First-principles data

Calculations on In3AlN2P2 (space group Cm) with r²SCAN-L yield a DOS within ~0.2 eV of E_F of 0.070 states/eV per atom. Calculations on K7AgO4 (space group Imm2) with MACE-MPA-0 (machine-learned potential) yield a lowest Γ-point phonon frequency excluding acoustic modes (imaginary reported as negative) of -63.36 1/cm. With rVV10, we obtain for CH₃N₃O₂Se (space group P1̄) (at 2 GPa) a lowest Γ-point phonon frequency excluding acoustic modes (imaginary reported as negative) of 53.85 1/cm. With DFT-r2SCAN, we obtain for rubidium magnesium mercury fluoride (Rb₂MgHgF₆) (space group Fm3̄m) a bulk modulus B of 69 GPa. Calculations on Ta2W5 (space group C2/m) (+1% biaxial strain in the (001) plane) with DFT-r2SCAN yield a volume of 16.6 Å³ per atom. With DFT-r2SCAN, we obtain for Fe5Si (space group Cmmm) a DOS within ~0.2 eV of E_F of 0.565 states/eV per atom, a spin polarization around the Fermi energy of -17.67 % and a maximum site-projected spin moment of 2.553 μB. Calculations on sodium lithium rhodium sulfide (NaLi₂Rh₃S₆) (space group R3̄) with DFT (LDA) (remark: doubtful: the k-points may have missed a band edge, or a crossing of bands) yield a theoretical band gap E_g of 0.81 eV. With DFT-r2SCAN, we obtain for Al8P2As4BiSb (space group I-42m) (on the lattice of Ga8P2As4BiSb) a mean NN distance of 2.466 Å and a mean bond length between the Al site and its 4 nearest neighbours of 2.494 Å. With DFT-PBEsol, we obtain for wurtzite BeO (-3.6% uniaxial strain along [1-100]) a volume of 6.7 Å³ per atom. Experimentally, unstrained BeO (P63mc) has a volume of 6.90 Å³/atom (diffraction). Calculations on strontium rhodium selenide (SrRh₂Se₆) (space group P3̄1m) with DFT-r2SCAN (remark: without LO-TO splitting) yield a highest optical phonon frequency at Γ of 207 1/cm. Calculations on MnP-type PdSi (space group Pnma) with optB88-vdW yield a Debye temperature derived from elastic moduli of 368.0 K. Calculations on Ba₄I₂PtSe (space group P2/m) (on the lattice of Ba4PtSI2) with mBEEF yield a DOS within ~0.2 eV of E_F of 0.616 states/eV per atom. With DFT-HSE06, we obtain for KTaO3 (space group R-3) a density of 5.788 g/cm³, a mean NN distance of 2.080 Å, a unit-cell parameter a of 5.440 Å, a c of 18.00 Å and a d_min(Ta–any atom) of 1.937 Å. When KTaO3 (cubic perovskite, Pm-3m) is measured, the density is 7.012 g/cm³. Calculations on lanthanum tantalum germanide (LaTa₂Ge₂) (space group I4/mmm) (+1.5% biaxial strain in the (100) plane) with DFT-HSE06 yield a DOS within ~0.2 eV of E_F of 0.234 states/eV per atom. With DFT-r2SCAN, we obtain for NiAg₂CuIn₂ intermetallic (space group P3m1) (-3% biaxial strain in the (0001) plane) a unit-cell parameter a of 4.374 Å, a c of 5.801 Å, a density of 9.805 g/cm³, a mean NN distance of 2.668 Å, a distance from silver to the closest atom in its first coordination shell of 2.699 Å and a longest Ag bond length in the first coordination shell of 3.323 Å. Calculations on Cd₄Mg₄SSe₄Te₃ (space group P1) (on the lattice of Mg4Pb4Te3SSe4) with MN12-SX yield a theoretical lowest direct band-gap energy E_dir of 1.933 eV.